Crystal  Space group  System  measured  Method  Remark  Result
Mg6IrBi2  P31m, trigonal  Ag_Ir, sublattice concentration 1/6  -  PBEsol  doubtful  ΔE_sub 0.36 eV
(10-10) Y2Ni3Cu surface  P63/mmc, hexagonal  8.8-Å-thick slab  -  r2SCAN  -  average nearest-neighbor distance ⟨d_NN⟩ 2.554 angstrom; height difference between the highest and lowest nuclei in the film 7.664 angstrom; minimum interatomic distance 2.379 angstrom
ZrIr2Pt  P4/mmm, tetragonal  neutral V_Ir, periodic cell with 32 atoms  -  r2SCAN  -  DOS near E_F (about ±0.4 eV) 0.546 states/eV per atom
Ba2CoN2  I4/mmm  (001) surface, 6.3 Å film  -  LDA  -  DOS near E_F (about ±0.2 eV) 0.515 states/eV per atom; spin polarization ratio near the Fermi energy 72.32 %; largest local magnetic moment (spin contribution) 0.726 μ_B; MAE (positive for easy axis) -0.036 meV/atom; magnetocrystalline anisotropy constant times film thickness, K·t (positive for an easy axis) -0.180 mJ/m²; m_L (most magnetic element) 0.000 μ_B
MgCd2Zn3Te6  Pm, monoclinic  neutral V_Te (site 4 of 6), periodic cell with 24 atoms  -  HSE06  -  average outward movement of the atoms coordinating the defect site -0.196 angstrom; largest displacement of a host atom 0.832 angstrom
Ba2Ag3ZnAl4  P-4m2  neutral Ba vacancy, 40-atom cell, from the pure elements  -  rev-vdW-DF2  doubtful: it includes the strain energy of another functional's geometry  formation enthalpy 2.99 eV
(100) PbSn4SeTe4 surface  I4/mmm, tetragonal  6.6-Å-thick slab  -  PBEsol  -  computed band gap E_g 0.00 eV
CaAlF6  Fm-3m, cubic  -  -  r2SCAN  -  DOS near E_F (about ±0.4 eV) 1.057 states/eV per atom
Y3CuSiS7  P63, hexagonal  Te_S (site 1 of 3), sublattice concentration 1/28  -  PBEsol  -  ΔE_sub 1.79 eV
NaLiMnI4  I-4, tetragonal  -  -  r2SCAN  -  elastic constant C33 8.87 GPa; elastic constant C44 4.16 GPa; largest local magnetic moment (spin contribution) 4.557 μ_B; Poisson's ratio ν_H in the Hill approximation 0.356; longitudinal acoustic velocity (polycrystalline average) 1.761 km/s; transverse acoustic velocity v_T in polycrystalline form 0.833 km/s
(010) BaCuBiTe3 surface  P21/m, monoclinic  4.4-Å-thick slab  -  r2SCAN  -  IP 4.50 eV
Fe2NiP  P1  Os substituting for Fe (next to 7 Fe, 3 Ni and 4 P), 1 in 16  -  PBEsol+DMFT  -  largest local d moment surviving at long times in the paramagnet 1.993 μ_B; largest instantaneous d-shell magnetic moment 2.437 μ_B
BaAuIn2Ge  I4mm, tetragonal  neutral V_Au, 25-atom cell, chemical potentials of the pure elements  -  rev-vdW-DF2  doubtful: it includes the strain energy of another functional's geometry  formation enthalpy 1.26 eV
SrRh2Sn2  P4/nmm  (100) surface, 4.5 Å film  -  r2SCAN  -  specific surface energy 0.96 J/m²
(100) CsNaZnS2 surface  C2/c, monoclinic  10.0-Å-thick slab  -  PET-OMAD-S (machine-learned potential)  -  specific surface energy 0.47 J/m²
PtCu5Zn6  Immm, orthorhombic  -  -  PBEsol  -  enthalpy of formation -0.18 eV atom⁻¹
MgScPdNi  F-43m, cubic  neutral Pd_Ni, periodic cell with 32 atoms  -  r2SCAN+rVV10  -  DOS near E_F (about ±0.4 eV) 0.579 states/eV per atom
(110) Ti2V2Mn surface  I4/mmm, tetragonal  4.3-Å-thick slab  -  r2SCAN  doubtful  net spin moment 0.41 μ_B/atom
(100) Sr2ZnPAs surface  Cmc21, orthorhombic  6.3-Å-thick slab  -  optB88-vdW  doubtful: it includes the strain energy of another functional's geometry  specific surface energy 1.04 J/m²
Ni2CuAl  I-4m2  (100) surface, 7.1 Å film  -  MGGAC  -  work function Φ 4.74 eV
LaZn2GaAl  Imm2, orthorhombic  -  -  OFR2  doubtful: it includes the strain energy of another functional's geometry  enthalpy of formation -0.53 eV atom⁻¹
(110) Nb2Au3 surface  I4/mmm, tetragonal  6.1-Å-thick slab  -  r2SCAN  -  work function Φ 4.46 eV
La2RhNi3Si4  P-4m2, tetragonal  neutral O_i, periodic cell with 30 atoms  -  PBEsol  -  DOS near E_F (about ±0.4 eV) 0.530 states/eV per atom
Mg4ZrNb3N8  R-3m, rhombohedral  neutral V_N (next to 3 Mg and 3 Nb), periodic cell with 32 atoms  -  optB86b-vdW  -  DOS near E_F (about ±0.4 eV) 0.289 states/eV per atom
Nb2CSSe  P3m1, trigonal  nanosheet, 1-layer  -  r2SCAN+D3(BJ)  -  DOS near E_F (about ±0.2 eV) 0.232 states/eV per atom
Cd4Se3Te  Pc, monoclinic  -  -  r2SCAN+rVV10  -  computed largest eigenvalue gap in the neighborhood of the Fermi level 0.933 eV; computed energy separation between the highest filled and lowest empty states 0.933 eV
La5Rh2Au  Fmmm, orthorhombic  neutral Au_La (site 1 of 3), 32-atom cell, chemical potentials of the pure elements  -  PET-OMat-S (machine-learned potential)  -  formation enthalpy -1.19 eV
(001) palladium diselenide surface  Pa-3, cubic  9.3-Å-thick slab  bulk PdSe2 (layered pentagonal, Pbca): band gap = 0.5 eV (optical transmission and reflection)  PBEsol  -  computed band gap E_g 0.00 eV
Ta3W3C2N4  P3m1, trigonal  -  -  PET-OMAD-S (machine-learned potential)  -  enthalpy of formation -0.79 eV atom⁻¹
MnGaGe  P4/nmm, tetragonal  Sn_Ga, sublattice concentration 1/8  -  r2SCAN  -  lattice parameter a 4.070 angstrom; cell length c 5.927 angstrom; average distance from the dopant site to its 9 nearest neighbors 2.828 angstrom; relative change in mean atomic volume 2.251 %
RbKC2  Pnma, orthorhombic  -  -  SCAN+rVV10  -  CBM effective mass 1.31 m_0
ZrTiTe4  P2/m, monoclinic  Ca_Ti, sublattice concentration 1/4  -  LDA  -  DOS near E_F (about ±0.4 eV) 0.355 states/eV per atom